First-principles data

r²SCAN run on rhombohedral Sr3BiO6 (No. 148) finished: lattice parameter along the a axis = 10.12 Å, lattice parameter c = 11.81 Å
r²SCAN run on cubic BaMnAl3 (No. 221) finished: lattice parameter along the a axis = 4.756 Å, calculated density = 4.216 g/cm^3, average distance from each atom to its closest neighbor = 2.575 Å, mean Al–neighbor distance (2 nearest neighbors) = 2.378 Å
r²SCAN run on rock-salt YN (No. 225), substitutional fluorine impurity at the nitrogen site (FN), substituted fraction x = 1/16 finished: lattice parameter along the a axis = 4.894 Å, mean distance between the dopant and its 6 nearest neighbours = 2.559 Å, relative change in volume per atom = -0.099 %
HSE06 run on trigonal MgCd2Se3 (No. 164) finished: lattice parameter along the a axis = 3.972 Å, lattice parameter c = 9.732 Å, calculated density = 6.071 g/cm^3, average distance from each atom to its closest neighbor = 2.794 Å, minimum atomic pair distance r_min = 2.757 Å
PBEsol run on alpha-GaN, substitutional copper impurity at the gallium site (CuGa), substituted fraction x = 1/18 finished: lattice parameter along the a axis = 3.184 Å, lattice parameter c = 5.182 Å, mean distance between the dopant and its 4 nearest neighbours = 1.974 Å, relative change in volume per atom = -0.008 %
r²SCAN run on trigonal Hf3Ti3GeSi2 (No. 157), substitutional zirconium impurity at the hafnium site (ZrHf), substituted fraction x = 1/9 finished: lattice parameter along the a axis = 7.026 Å, lattice parameter c = 3.649 Å, mean distance between the dopant and its 11 nearest neighbours = 2.958 Å, relative change in volume per atom = 0.307 %
r²SCAN run on monoclinic NbMoGe4 (No. 12), substitutional vanadium impurity at the molybdenum site, substituted fraction x = 1/6 finished: lattice parameter along the a axis = 9.000 Å, unit-cell parameter b = 3.345 Å, lattice parameter c = 6.700 Å, mean distance between the dopant and its 10 nearest neighbours = 2.714 Å, relative change in volume per atom = -0.225 %
r²SCAN run on tetragonal Zr2RuZn (No. 123), substitutional platinum impurity at the ruthenium site (PtRu), substituted fraction x = 1/8 finished: lattice parameter along the a axis = 3.286 Å, lattice parameter c = 6.647 Å, mean distance between the dopant and its 8 nearest neighbours = 2.861 Å, relative change in volume per atom = 0.408 %
r²SCAN run on tetragonal CoPtNiAl3 (No. 123), substitutional silver impurity at the platinum site (AgPt), substituted fraction x = 1/8 finished: lattice parameter along the a axis = 2.840 Å, lattice parameter c = 18.63 Å, mean distance between the dopant and its 14 nearest neighbours = 2.820 Å, relative change in volume per atom = 0.475 %
r2SCAN+D3(BJ) run on hexagonal GaS finished: lattice parameter along the a axis = 3.581 Å, lattice parameter c = 15.51 Å [experiment: a = 3.585, c = 15.5 Å (hP8)]
HSE06 run on trigonal LaHfSbO6 (No. 149) finished: lattice parameter along the a axis = 5.374 Å, lattice parameter c = 5.154 Å, calculated density = 6.893 g/cm^3, average distance from each atom to its closest neighbor = 2.051 Å, minimum atomic pair distance r_min = 1.989 Å
r²SCAN run on LuWO4 (P2/c), Ta substituting for W, 1 in 4 finished: lattice parameter along the a axis = 5.052 Å, unit-cell parameter b = 5.473 Å, lattice parameter c = 5.175 Å, mean distance between the dopant and its 6 nearest neighbours = 2.013 Å, relative change in volume per atom = 0.353 %
PBEsol run on Pb4Sn3S4Se3 (Cm), Cl substituting for S (site 3 of 4), 1 in 12 finished: lattice parameter along the a axis = 7.262 Å, unit-cell parameter b = 4.151 Å, lattice parameter c = 24.40 Å, mean distance between the dopant and its 6 nearest neighbours = 3.100 Å, relative change in volume per atom = 0.670 %
HSE06 run on La2STe2 (Cmc21) finished: lattice parameter along the a axis = 4.540 Å, unit-cell parameter b = 17.80 Å, lattice parameter c = 8.255 Å, calculated density = 5.628 g/cm^3, average distance from each atom to its closest neighbor = 2.983 Å, minimum atomic pair distance r_min = 2.780 Å
r2SCAN+rVV10 run on tetragonal MoOBr4 (No. 79), substitutional chlorine impurity at the oxygen site (ClO), substituted fraction x = 1/5 finished: lattice parameter along the a axis = 8.886 Å, lattice parameter c = 4.095 Å, mean separation between the doped site and its nearest neighbour (NN) = 2.317 Å, relative change in volume per atom = 4.161 %
r²SCAN run on MoCo2Al (Fm-3m) finished: lattice parameter along the a axis = 5.861 Å, calculated density = 7.945 g/cm^3, average distance from each atom to its closest neighbor = 2.538 Å, minimum atomic pair distance r_min = 2.538 Å
PBEsol run on tetragonal PdCr2Te4 (No. 141), substitutional titanium impurity at the chromium site (TiCr), substituted fraction x = 1/8 finished: lattice parameter along the a axis = 7.871 Å, lattice parameter c = 11.08 Å, mean distance between the dopant and its 6 nearest neighbours = 2.740 Å, relative change in volume per atom = 0.714 %
HSE06 run on rhombohedral RbAuF6 (No. 148) finished: lattice parameter along the a axis = 7.798 Å, lattice parameter c = 7.741 Å [experiment: a = 7.638 Å (powder X-ray diffraction)]
PBEsol run on BaGa2Al4, thin (110)-oriented layer, ~9 Å thick, indexed on the ordered crystal's axes finished: lattice parameter along the a axis = 4.430 Å, unit-cell parameter b = 7.611 Å, average distance from each atom to its closest neighbor = 2.712 Å, vertical distance between the top and bottom atoms = 7.551 Å
r²SCAN run on chalcopyrite ZnGeAs2, substitutional silver impurity at the germanium site (AgGe), substituted fraction x = 1/8 finished: lattice parameter along the a axis = 5.675 Å, lattice parameter c = 11.24 Å, mean distance between the dopant and its 4 nearest neighbours = 2.523 Å, relative change in volume per atom = 0.401 %
r²SCAN run on cubic Fe7Al4Ge6 (No. 229), substitutional copper impurity at the iron site (CuFe) (6-fold site), substituted fraction x = 1/14 (remark: doubtful) finished: lattice parameter along the a axis = 7.730 Å, mean distance between the dopant and its 6 nearest neighbours = 2.424 Å, relative change in volume per atom = 1.360 %
r²SCAN run on chalcopyrite CuBS2, substitutional manganese impurity at the copper site (MnCu), substituted fraction x = 1/8 finished: lattice parameter along the a axis = 5.012 Å, lattice parameter c = 9.020 Å, mean distance between the dopant and its 4 nearest neighbours = 2.302 Å, relative change in volume per atom = 0.633 %
HSE06 run on MoTlOCl4, sheet finished: lattice parameter along the a axis = 4.253 Å, unit-cell parameter b = 7.381 Å, vertical distance between the top and bottom atoms = 3.253 Å
r²SCAN run on trigonal TaSi2 (No. 151), substitutional antimony impurity at the tantalum site (SbTa), substituted fraction x = 1/9 finished: lattice parameter along the a axis = 4.802 Å, lattice parameter c = 6.677 Å, mean distance between the dopant and its 10 nearest neighbours = 2.831 Å, relative change in volume per atom = 3.066 %
r²SCAN run on tetragonal Sc4FeAl3 (No. 123) finished: lattice parameter along the a axis = 3.247 Å, lattice parameter c = 13.80 Å, calculated density = 3.614 g/cm^3, average distance from each atom to its closest neighbor = 2.847 Å, mean Fe–neighbor distance (8 nearest neighbors) = 2.717 Å
r2SCAN+D3(BJ) run on Zn2Cl3Br (Pmm2) finished: lattice parameter along the a axis = 3.696 Å, unit-cell parameter b = 3.741 Å, lattice parameter c = 10.80 Å
r²SCAN run on L10 NiFe (P4/mmm), Re substituting for Ni, 25% Re finished: lattice parameter along the a axis = 2.526 Å, lattice parameter c = 3.637 Å, mean distance between the dopant and its 12 nearest neighbours = 2.542 Å, relative change in volume per atom = 3.973 %
HSE06 run on rhombohedral Li2SiTeO6 (No. 146) finished: lattice parameter along the a axis = 4.882 Å, lattice parameter c = 14.36 Å
HSE06 run on triclinic Cr3AgO8 (No. 2), substitutional molybdenum impurity at the chromium site (MoCr) (6-fold site), substituted fraction x = 1/9 finished: lattice parameter along the a axis = 5.118 Å, unit-cell parameter b = 5.120 Å, lattice parameter c = 7.295 Å, mean distance between the dopant and its 6 nearest neighbours = 2.004 Å, relative change in volume per atom = 2.604 %
r2SCAN+D3(BJ) run on monoclinic NbTeBr3 (No. 13) finished: lattice parameter along the a axis = 6.669 Å, unit-cell parameter b = 7.180 Å, lattice parameter c = 12.61 Å
r²SCAN run on LaNiO3 (R-3c), Si substituting for Ni, 1 in 8 finished: lattice parameter along the a axis = 5.452 Å, lattice parameter c = 13.08 Å, mean distance between the dopant and its 6 nearest neighbours = 1.801 Å, relative change in volume per atom = 0.919 %
r²SCAN run on Sr2Pd4In3Ga (P-4m2), Ca substituting for Sr, 1 in 8 finished: lattice parameter along the a axis = 4.732 Å, lattice parameter c = 10.09 Å, mean distance between the dopant and its 18 nearest neighbours = 3.537 Å, relative change in volume per atom = -0.539 %